DFT results

Within DFT-PBE, Cd3SeTe2 [P3m1] is found to have an a-axis length of 4.585 Å, a unit cell dimension c of 11.22 Å, a mass per unit volume of 5.459 g/cm³, an average distance from each atom to its closest neighbor of 2.773 Å, a smallest first-neighbour distance of tellurium of 2.837 Å and a maximum distance from Te to its first-shell neighbors of 2.866 Å. Experimentally, GeSb4Te7 (amorphous) has an optical gap of 0.5 eV (film, optical transmission). hexagonal GeSb4Te7 was studied in HSEsol (remark: doubtful: the step to a band edge, which was taken from another method's bands, may not hold here), where its computed energy band gap equals 0.33 eV. Within EAM (force field), PtAg3 [Cmmm] is found to have a V/N of 15.9 A^3/atom. Within HSE06@PBE, ordered In0.5Al0.25Ga0.25P0.75As0.25 [Pmm2] (pressure: 3 GPa) is found to have a computed direct band gap of 1.824 eV. Ni3Ag2Cu7 [P-4m2] was studied in AM05 (remark: doubtful: it includes the strain energy of another functional's geometry), where its formation energy per atom equals 0.09 eV/atom. 19H-SiC [P3m1] (biaxially strained by +1% in the (10-10) plane, cell otherwise fixed) was studied in SevenNet-0 (machine-learned potential), where its energy relative to the unstrained structure equals 3.194 meV atom⁻¹ and its ⟨σ_∥⟩ (tension positive) equals 4.774 GPa. Within PBE+U, Ni2AuAgF7 [Imma] is found to have a formation energy per atom of -1.75 eV/atom. In experiments on GaAs (F-43m), the volume is 22.59 Å³/atom (diffraction). Within DFT-r2SCAN, zinc-blende GaAs is found to have a V/N of 22.7 A^3/atom. NiVO3F [P21/m] was studied in DFT-r2SCAN, where its maximum site-projected spin moment equals 1.660 Bohr magnetons. Within DFT-r2SCAN, Ti3VSi2Ge2 [Pmmm] is found to have an average DOS within approximately ±0.2 eV of the Fermi level of 0.584 states/eV per atom. Within rigid-ion Morse (force field), TiSiO4 [P2] (-0.5% (001) biaxial strain) is found to have a V/N of 15.4 A^3/atom. MgPb4S3Se2 [Cm] (+3% [001]/[010] shear strain) was studied in mBJ, where its orientationally averaged effective hole mass (harmonic average) equals 0.275 mₑ. W4Se7Te [Pm] (-0.8% biaxial strain in the (001) plane) was studied in HSE06@PBE, where its computed energy band gap equals 1.37 eV. Pb5C3Ge2 [P3m1] was studied in RPBE, where its average DOS within approximately ±0.2 eV of the Fermi level equals 0.247 states/eV per atom. LuTaO4 [Pnc2] was studied in HSEsol, where its computed energy band gap equals 5.27 eV. Cu2PbO2 [C2/c] (-2.25% (010) biaxial strain) was studied in DFT (LDA) (remark: doubtful), where its orientationally averaged effective hole mass (harmonic average) equals 1.123 mₑ. Within HSEsol, ScGe2SbTe5 [P3m1] (+1.6% uniaxial strain along [1-100]) is found to have a computed direct band gap of 0.623 eV. Within LAK, TiTaO4 [Pmn21] (+2% (100) biaxial strain) is found to have a computed energy band gap of 0.00 eV. BaCa2S3 [P-3m1] was studied in DFT-PBEsol, where its static k value equals 13.1. Within DFT (LDA), a sheet of In4TeSeS2 (remark: doubtful) is found to have a valence band maximum below the vacuum level of 5.68 eV. Within DFT-PBEsol, Ba2LaTaO6 [R-3] is found to have a mass per unit volume of 7.232 g/cm³, an average distance from each atom to its closest neighbor of 2.172 Å, an a-axis length of 6.120 Å, a unit cell dimension c of 14.66 Å and a mean La-site bond distance (CN = 6) of 2.368 Å. Al3BP2As2 [Pmm2] was studied in DFT-PBE, where its bulk modulus K equals 85 GPa. Within DFT-PBE, HfNbV2O8 [P2] (spin polarization neglected) is found to have an a-axis length of 5.493 Å, a unit-cell parameter b of 5.500 Å, a unit cell dimension c of 5.624 Å, a mass per unit volume of 5.599 g/cm³ and an average distance from each atom to its closest neighbor of 1.962 Å. ordered In0.5Al0.5Sb [P3m1] (+0.5% (0001) biaxial strain) was studied in PET-OMAD-S+D3(BJ) (machine-learned potential), where its lowest ω_opt(Γ) (< 0 if imaginary) equals 35.32 cm⁻¹. Within DFT-PBE, Ag2Bi [P6/mmm] is found to have a lowest ω_opt(Γ) (< 0 if imaginary) of 21.20 cm⁻¹. InGaPAs [P-4m2] was studied in DFT-PBE, where its V/N equals 25.0 A^3/atom. Within r2SCAN+rVV10, GaFe3O6 [R3] (on the lattice of InFe3O6) is found to have a maximum site-projected spin moment of 4.046 Bohr magnetons. In5Al2N7 [C2] was studied in PET-OMat-S (machine-learned potential), where its Voigt–Reuss–Hill shear modulus equals 69.04 GPa and its aggregate Young's modulus Y (VRH) equals 177.2 GPa. Ga2AlNAs2 [Imm2] was studied in PW91, where its V/N equals 18.7 A^3/atom. Experimentally, In2O3 (phase not stated) has an optical gap of 3.7 eV (direct). In2O3 [Pnma] was studied in HSE06@PBE (remark: doubtful: a single step from semilocal orbitals may not be sound here), where its computed energy band gap equals 0.64 eV. Experimentally, LiTaO3 (rhombohedral, R3c) has a formation enthalpy of -1416 kJ/mol (powder, 298 K, oxide melt solution calorimetry with thermochemical cycle). Within DFT-PBEsol, LiTaO3 [Cmcm] is found to have a formation energy per atom of -2.60 eV/atom. Within vdW-DF-cx, MnFe2PtNi8 [P4mm] is found to have a total magnetic moment per atom of 1.20 μB/atom.